Simulation summary

AlB<sub>5</sub>Sb<sub>6</sub> (space group P-62m) by optB86b-vdW -> electronic DOS in a window of about ±0.4 eV centered on the Fermi energy 0.134 states/eV per atom
monoclinic NiP<sub>2</sub> by r²SCAN -> volume per atom 15 Å^3/atom [measured: volume = 14.59 Å³/atom (diffraction)]
rocksalt CdO by DFT-LDA -> volume per atom 12 Å^3/atom [measured: volume = 12.95 Å³/atom (diffraction)]
HfTaC<sub>2</sub> (space group R3m) by PET-OMAD-S (machine-learned potential) (remark: without LO-TO splitting) -> highest-frequency Γ mode without LO–TO splitting 720 cm-1
tetragonal CsO<sub>2</sub> by DFT-LDA -> electronic DOS in a window of about ±0.2 eV centered on the Fermi energy 2.041 states/eV per atom, average Fermi velocity 1.149 10⁵ m/s
CaPd<sub>2</sub>Ge<sub>2</sub> (space group I4/mmm), +3% biaxial strain parallel to (001), zero out-of-plane strain by GGA-PBE -> calculated energy gap 0.0 eV [measured: unstrained CaPd2Ge2 (I4/mmm): band gap = 0 eV (a metal, no gap)]
Al<sub>2</sub>PAs (space group R3m) by GGA-PBE -> formation energy per atom -0.6 eV/atom
WMo<sub>5</sub>N<sub>6</sub> (space group P-3m1), sheared by +6.75% between the [0001] and [11-20] axes by GGA-PBE -> electronic DOS in a window of about ±0.4 eV centered on the Fermi energy 0.496 states/eV per atom, E<sub>strain</sub> 38.08 meV atom⁻¹, stress in shear 17.79 GPa
WCo<sub>2</sub> (space group Fd-3m) by GGA-PBEsol -> volume per atom 12 Å^3/atom
TaNbO5 (space group Pm), -1.2% biaxial strain in the (010) plane by GGA-PBE -> longest Ta–X distance (X = first-shell neighbor) 2.173 Å, ε<sub>zz</sub> (z normal to the (010) plane) 0.196 %
VMoSSe3 (space group P3m1), +2% biaxial strain parallel to (0001) by PBE+D3(BJ) -> electronic DOS in a window of about ±0.2 eV centered on the Fermi energy 0.322 states/eV per atom, spin polarization near E<sub>F</sub> -54.66 %, largest local spin magnetic moment μ<sub>spin</sub> 0.757 Bohr magnetons, E<sub>strain</sub> 9.400 meV atom⁻¹, mean biaxial stress (tension positive) 3.905 GPa
KScRu<sub>2</sub>O<sub>6</sub> (space group Amm2), using the KScHf<sub>2</sub>O<sub>6</sub> cell parameters by GGA-PBE -> ⟨d<sub>NN</sub>⟩ 2.069 Å, average Ru-site bond length (6 nearest neighbors) 2.089 Å
MgPd<sub>6</sub>Au (space group P4/mmm), +4.5% biaxial strain parallel to (110), zero out-of-plane strain by GGA-PBEsol -> electronic DOS in a window of about ±0.2 eV centered on the Fermi energy 1.093 states/eV per atom, E<sub>strain</sub> 63.02 meV atom⁻¹, mean biaxial stress (tension positive) 13.27 GPa
wurtzite MgO (space group P6<sub>3</sub>mc), sheared by +1.8% between the [1-100] and [0001] axes by DFT-LDA -> m<sub>e</sub>* 0.34 m0
TiSnS<sub>4</sub> (space group P-3m1), at a pressure of 3 GPa by HSEsol (remark: doubtful: the step to a band edge, which was taken from another method's bands, may not hold here) -> calculated energy gap 0.6 eV
Li<sub>4</sub>FeAl<sub>3</sub>O<sub>8</sub> (space group R-3m) by r²SCAN -> net spin moment 0.3 Bohr magnetons per atom
corundum-type Ti<sub>2</sub>O<sub>3</sub> (space group R-3c) by GGA-PBEsol (remark: doubtful) -> electronic DOS in a window of about ±0.2 eV centered on the Fermi energy 0.413 states/eV per atom
BaAl<sub>2</sub>HfO<sub>6</sub> (space group I-42m) by SevenNet-l3i5 (machine-learned potential) -> formation energy per atom -2.9 eV/atom
delta-MoN (space group P63mc), -2% uniaxial strain along [0001] by r²SCAN -> a-axis lattice constant 5.774 Å, lattice parameter c 5.529 Å, crystallographic density D<sub>x</sub> 9.150 g/cm^3, ⟨d<sub>NN</sub>⟩ 2.133 Å, shortest Mo nearest-neighbour distance 2.123 Å, longest Mo–X distance (X = first-shell neighbor) 2.204 Å [measured: unstrained MoN (hexagonal): density = 9.18 g/cm³ (theoretical density); unstrained MoN (hexagonal, P63mc): a = 5.725, c = 5.608 Å (superstructure cell with doubled axes)]
Ag2FBr (space group R-3m) by DFT-LDA (remark: doubtful: it includes the strain energy of another functional's geometry) -> formation energy per atom -0.7 eV/atom
Ga5AlP3As3 (space group Pmm2), +1% uniaxial strain along [001] by GGA-PBE -> calculated energy gap 1.2 eV
Pt<sub>4</sub>AlTlP<sub>3</sub>I<sub>3</sub> (space group P3m1), -1.5% [0001] uniaxial strain by GGA-PBEsol -> electronic DOS in a window of about ±0.4 eV centered on the Fermi energy 0.421 states/eV per atom, E<sub>strain</sub> 0.443 meV atom⁻¹, stress along the uniaxial loading direction (positive for tension) -0.557 GPa
YSc<sub>2</sub>AlN<sub>4</sub> (space group Cm), ordering with Cm symmetry, 54% of pairs unlike by PET-OMAD-S (machine-learned potential) -> volume per atom 11 Å^3/atom
BaSrTi<sub>2</sub>O<sub>6</sub> (space group Pm), uniaxially strained by +3% along [100], zero transverse strain by revPBE -> calculated E<sub>g</sub> (direct) 2.703 eV [measured: BaSrTi2O6 (alloy, Pm-3m): smallest direct gap = 3.96 eV (film, optical transmittance)]